First-principles data

Formula & Symmetry & Case & Method & Remark & Result & experiment \\
\hline
NbMoAs2 & Imm2 & (100) surface, 5.0 Å film & r2SCAN & doubtful: it includes the strain energy of another functional's geometry & surface formation energy 1.60 J m⁻² & - \\
α-cristobalite silicon(IV) oxide(100) & #92 & film thickness 7.4 Å & HSE06@PBE & - & calculated direct band gap 7.518 eV & bulk SiO2 (P42/mnm): optical gap = 8.75 eV (single crystal, 290 K, optical absorption threshold) \\